First-principles data

We ran r2SCAN, harmonic on RuY2 in I4/mcm and found that its r2SCAN frequency of the lowest optical mode at Γ (negative values denote imaginary frequencies) is 77 1/cm, its r2SCAN wavenumber of the highest optical mode at Γ excluding the non-analytical term is 188 1/cm, its minimum r2SCAN phonon frequency at cell-doubling zone-boundary points (negative if imaginary) is 35 1/cm, its r2SCAN most negative phonon frequency (0 if no imaginary modes) is 0 1/cm, its maximum phonon frequency (r2SCAN) is 192 1/cm and its centre of gravity of the r²SCAN vibrational density of states is 115 1/cm.

We ran r2SCAN, harmonic on N4Y3Zr2 in C2/m and found that its r2SCAN frequency of the lowest optical mode at Γ (negative values denote imaginary frequencies) is 140 1/cm, its r2SCAN wavenumber of the highest optical mode at Γ excluding the non-analytical term is 527 1/cm, its minimum r2SCAN phonon frequency at cell-doubling zone-boundary points (negative if imaginary) is 79 1/cm, its r2SCAN most negative phonon frequency (0 if no imaginary modes) is 0 1/cm, its maximum phonon frequency (r2SCAN) is 530 1/cm and its centre of gravity of the r²SCAN vibrational density of states is 293 1/cm.

We ran r2SCAN, harmonic on Zn2TiON2 in P21 and found that its r2SCAN frequency of the lowest optical mode at Γ (negative values denote imaginary frequencies) is 112 1/cm, its r2SCAN wavenumber of the highest optical mode at Γ excluding the non-analytical term is 767 1/cm, its minimum r2SCAN phonon frequency at cell-doubling zone-boundary points (negative if imaginary) is 85 1/cm, its r2SCAN most negative phonon frequency (0 if no imaginary modes) is 0 1/cm, its maximum phonon frequency (r2SCAN) is 821 1/cm and its centre of gravity of the r²SCAN vibrational density of states is 365 1/cm.

We ran r2SCAN, harmonic on Cu4Ge4Y3 in Immm (element: Y) and found that its r2SCAN frequency of the lowest optical mode at Γ (negative values denote imaginary frequencies) is 35 1/cm, its r2SCAN wavenumber of the highest optical mode at Γ excluding the non-analytical term is 239 1/cm, its minimum r2SCAN phonon frequency at cell-doubling zone-boundary points (negative if imaginary) is 53 1/cm, its r2SCAN most negative phonon frequency (0 if no imaginary modes) is 0 1/cm, its maximum phonon frequency (r2SCAN) is 246 1/cm and its centre of gravity of the r²SCAN vibrational density of states is 153 1/cm.

When DyNi4Th in Pmmm is calculated with r2SCAN, harmonic, the r2SCAN frequency of the lowest optical mode at Γ (negative values denote imaginary frequencies) is 64 1/cm, the r2SCAN wavenumber of the highest optical mode at Γ excluding the non-analytical term is 261 1/cm, the minimum r2SCAN phonon frequency at cell-doubling zone-boundary points (negative if imaginary) is 20 1/cm, the r2SCAN most negative phonon frequency (0 if no imaginary modes) is 0 1/cm, the maximum phonon frequency (r2SCAN) is 274 1/cm and the centre of gravity of the r²SCAN vibrational density of states is 129 1/cm.

We ran r2SCAN, harmonic on Ba3Hf2O7 in I4/mmm and found that its r2SCAN frequency of the lowest optical mode at Γ (negative values denote imaginary frequencies) is 64 1/cm, its r2SCAN wavenumber of the highest optical mode at Γ excluding the non-analytical term is 673 1/cm, its minimum r2SCAN phonon frequency at cell-doubling zone-boundary points (negative if imaginary) is 33 1/cm, its r2SCAN most negative phonon frequency (0 if no imaginary modes) is 0 1/cm, its maximum phonon frequency (r2SCAN) is 798 1/cm and its centre of gravity of the r²SCAN vibrational density of states is 264 1/cm.

We ran r2SCAN+rVV10, harmonic on CLi2N2 in I4/mmm and found that its r2SCAN frequency of the lowest optical mode at Γ (negative values denote imaginary frequencies) is 290 1/cm, its r2SCAN wavenumber of the highest optical mode at Γ excluding the non-analytical term is 2060 1/cm, its minimum r2SCAN phonon frequency at cell-doubling zone-boundary points (negative if imaginary) is 51 1/cm, its r2SCAN most negative phonon frequency (0 if no imaginary modes) is 0 1/cm, its maximum phonon frequency (r2SCAN) is 2219 1/cm and its centre of gravity of the r²SCAN vibrational density of states is 570 1/cm. In the lab, it shows a highest zone-centre phonon of 2035 cm⁻¹ (powder, diffuse-reflectance FTIR).

We ran r2SCAN, harmonic on Ag3O4P in P-3m1 and found that its r2SCAN frequency of the lowest optical mode at Γ (negative values denote imaginary frequencies) is 32 1/cm, its r2SCAN wavenumber of the highest optical mode at Γ excluding the non-analytical term is 1000 1/cm, its minimum r2SCAN phonon frequency at cell-doubling zone-boundary points (negative if imaginary) is 29 1/cm, its r2SCAN most negative phonon frequency (0 if no imaginary modes) is 0 1/cm, its maximum phonon frequency (r2SCAN) is 1064 1/cm and its centre of gravity of the r²SCAN vibrational density of states is 343 1/cm.

We ran r2SCAN, harmonic on AuNb in Pmmn and found that its r2SCAN frequency of the lowest optical mode at Γ (negative values denote imaginary frequencies) is 96 1/cm, its r2SCAN wavenumber of the highest optical mode at Γ excluding the non-analytical term is 225 1/cm, its minimum r2SCAN phonon frequency at cell-doubling zone-boundary points (negative if imaginary) is 40 1/cm, its r2SCAN most negative phonon frequency (0 if no imaginary modes) is 0 1/cm, its maximum phonon frequency (r2SCAN) is 228 1/cm and its centre of gravity of the r²SCAN vibrational density of states is 131 1/cm.

We ran r2SCAN, harmonic on Cu4Ge4Zr3 in Immm and found that its r2SCAN frequency of the lowest optical mode at Γ (negative values denote imaginary frequencies) is 40 1/cm, its r2SCAN wavenumber of the highest optical mode at Γ excluding the non-analytical term is 270 1/cm, its minimum r2SCAN phonon frequency at cell-doubling zone-boundary points (negative if imaginary) is -38 1/cm, its r2SCAN most negative phonon frequency (0 if no imaginary modes) is -38 1/cm and its maximum phonon frequency (r2SCAN) is 284 1/cm.

We ran r2SCAN, harmonic on D023 Al3Hf and found that its r2SCAN frequency of the lowest optical mode at Γ (negative values denote imaginary frequencies) is 110 1/cm, its r2SCAN wavenumber of the highest optical mode at Γ excluding the non-analytical term is 340 1/cm, its minimum r2SCAN phonon frequency at cell-doubling zone-boundary points (negative if imaginary) is 66 1/cm, its r2SCAN most negative phonon frequency (0 if no imaginary modes) is 0 1/cm, its maximum phonon frequency (r2SCAN) is 373 1/cm and its centre of gravity of the r²SCAN vibrational density of states is 233 1/cm.

We ran r2SCAN, harmonic on FeMn6N2Zn in P4/mmm and found that its r2SCAN frequency of the lowest optical mode at Γ (negative values denote imaginary frequencies) is 136 1/cm, its r2SCAN wavenumber of the highest optical mode at Γ excluding the non-analytical term is 697 1/cm, its minimum r2SCAN phonon frequency at cell-doubling zone-boundary points (negative if imaginary) is 72 1/cm, its r2SCAN most negative phonon frequency (0 if no imaginary modes) is 0 1/cm, its maximum phonon frequency (r2SCAN) is 722 1/cm and its centre of gravity of the r²SCAN vibrational density of states is 267 1/cm.

When CuF6Nb in P4_2/mcm is calculated with r2SCAN+rVV10, harmonic, the r2SCAN frequency of the lowest optical mode at Γ (negative values denote imaginary frequencies) is -38 1/cm, the r2SCAN wavenumber of the highest optical mode at Γ excluding the non-analytical term is 637 1/cm, the minimum r2SCAN phonon frequency at cell-doubling zone-boundary points (negative if imaginary) is -49 1/cm, the r2SCAN most negative phonon frequency (0 if no imaginary modes) is -49 1/cm and the maximum phonon frequency (r2SCAN) is 684 1/cm.

We ran r2SCAN, harmonic on K2SiTe4Zn in I-42m and found that its r2SCAN frequency of the lowest optical mode at Γ (negative values denote imaginary frequencies) is 55 1/cm, its r2SCAN wavenumber of the highest optical mode at Γ excluding the non-analytical term is 353 1/cm, its minimum r2SCAN phonon frequency at cell-doubling zone-boundary points (negative if imaginary) is 31 1/cm, its r2SCAN most negative phonon frequency (0 if no imaginary modes) is 0 1/cm, its maximum phonon frequency (r2SCAN) is 369 1/cm and its centre of gravity of the r²SCAN vibrational density of states is 126 1/cm.

We ran r2SCAN, harmonic on LiCN in Pnma and found that its r2SCAN frequency of the lowest optical mode at Γ (negative values denote imaginary frequencies) is 57 1/cm, its r2SCAN wavenumber of the highest optical mode at Γ excluding the non-analytical term is 2174 1/cm, its minimum r2SCAN phonon frequency at cell-doubling zone-boundary points (negative if imaginary) is 30 1/cm, its r2SCAN most negative phonon frequency (0 if no imaginary modes) is 0 1/cm, its maximum phonon frequency (r2SCAN) is 2174 1/cm and its centre of gravity of the r²SCAN vibrational density of states is 474 1/cm.

When Ca2O7SrTi2 in I4/mmm is calculated with r2SCAN, harmonic, the r2SCAN frequency of the lowest optical mode at Γ (negative values denote imaginary frequencies) is 50 1/cm, the r2SCAN wavenumber of the highest optical mode at Γ excluding the non-analytical term is 710 1/cm, the minimum r2SCAN phonon frequency at cell-doubling zone-boundary points (negative if imaginary) is -130 1/cm, the r2SCAN most negative phonon frequency (0 if no imaginary modes) is -130 1/cm and the maximum phonon frequency (r2SCAN) is 854 1/cm.

When Co3Ge2Mn in P-3m1 is calculated with r2SCAN, harmonic, the r2SCAN frequency of the lowest optical mode at Γ (negative values denote imaginary frequencies) is 154 1/cm, the r2SCAN wavenumber of the highest optical mode at Γ excluding the non-analytical term is 286 1/cm, the minimum r2SCAN phonon frequency at cell-doubling zone-boundary points (negative if imaginary) is 87 1/cm, the r2SCAN most negative phonon frequency (0 if no imaginary modes) is 0 1/cm, the maximum phonon frequency (r2SCAN) is 309 1/cm and the centre of gravity of the r²SCAN vibrational density of states is 202 1/cm.

We ran r2SCAN, harmonic on InO8P2Y in I-4m2 and found that its r2SCAN frequency of the lowest optical mode at Γ (negative values denote imaginary frequencies) is 108 1/cm, its r2SCAN wavenumber of the highest optical mode at Γ excluding the non-analytical term is 1075 1/cm, its minimum r2SCAN phonon frequency at cell-doubling zone-boundary points (negative if imaginary) is 70 1/cm, its r2SCAN most negative phonon frequency (0 if no imaginary modes) is 0 1/cm, its maximum phonon frequency (r2SCAN) is 1186 1/cm and its centre of gravity of the r²SCAN vibrational density of states is 478 1/cm.